| Crystal | Space group | System | Functional | Remark | Volume [Å³/atom] | lab value |
|---|---|---|---|---|---|---|
| orthorhombic Ba3SnS4 | Pmm2 | at 2 gigapascals | HSE12s+SOC | - | 29.7 | - |
| rhombohedral Ca2Zn3SSe4 | R3m | - | PBEsol | - | 25.7 | - |
| wolframite InTaO4 | P2/c | - | LDA | - | 11.8 | volume 11.98 Å³/atom (diffraction) |
| tetragonal MgTiPt6 | P4/mmm | - | SevenNet-0 (machine-learned potential) | - | 15.5 | - |
| triclinic H2AlI5 | P1 | - | r2SCAN+D4 | - | 35.6 | - |
| rock-salt YS | Fm-3m | - | LDA | - | 19.9 | volume 20.65 Å³/atom (diffraction) |
| orthorhombic ordered Mg0.6Zn0.4O | Immm | at 2 gigapascals | r2SCAN | - | 9.4 | - |
| MgHg2Te3 | Imm2 | at 6 GPa | PBEsol | - | 30.4 | - |
| EuZn3In | I4mm | - | SevenNet-l3i5 (machine-learned potential) | - | 22.2 | - |
| hexagonal TaNbInC | P-6m2 | - | PBEsol | - | 15.4 | - |
| AgAl3 | P2/c | - | PET-OMat-S (machine-learned potential) | - | 16.8 | - |
| tetragonal CoPtNi2N | P4/mmm | - | LDA | not the ground state | 10.3 | - |